{"compound": "Bi2LuO4Br", "space_group": "No. 123", "method": "HSE06", "calculated band gap [eV]": 2.38}
{"compound": "NpLi8Se6", "space_group": "No. 148", "method": "r²SCAN", "calculated band gap [eV]": 1.48}
{"compound": "Ta2CrS6", "space_group": "No. 12", "method": "HSE06", "calculated band gap [eV]": 0.00}
{"compound": "CuPd6Co", "space_group": "No. 225", "method": "r²SCAN", "calculated band gap [eV]": 0.00}
{"compound": "PdCuKSe5", "space_group": "No. 11", "method": "HSE06", "calculated band gap [eV]": 1.79}
{"compound": "Al4NiFe3", "space_group": "No. 10", "method": "r²SCAN", "calculated band gap [eV]": 0.00}
{"compound": "Cd2Tl3I7", "space_group": "No. 55", "method": "HSE06", "calculated band gap [eV]": 2.36}
{"compound": "CsYSe3O8", "space_group": "P-1", "method": "HSE06", "calculated band gap [eV]": 5.18}
{"compound": "quadruple perovskite V4Cu3NaO12", "method": "HSE06", "calculated band gap [eV]": 1.07}
{"compound": "MgZn3S4", "space_group": "Pm", "method": "HSE06", "calculated band gap [eV]": 3.58, "expt.": "Zn0.75Mg0.25S (alloy, P63mc): band gap 3.95 eV (film, 300 K, optical transmission)"}
{"compound": "Np2FrF8", "space_group": "No. 12", "method": "r²SCAN", "calculated band gap [eV]": 0.00}
{"compound": "Tm11Ce4S22", "space_group": "No. 12", "method": "r²SCAN", "remark": "4f levels left out", "calculated band gap [eV]": 0.00}
{"compound": "ZnCdCs2F6", "space_group": "No. 225", "method": "HSE06", "calculated band gap [eV]": 5.75}
{"compound": "Mn2FrP6O18", "space_group": "No. 12", "method": "r2SCAN+U", "calculated band gap [eV]": 0.00}
{"compound": "ScPd3Pt", "space_group": "C2/m", "method": "r²SCAN", "calculated band gap [eV]": 0.00}
{"compound": "scheelite-type NaLaMo2O8", "space_group": "I-4", "method": "HSE06", "calculated band gap [eV]": 4.99}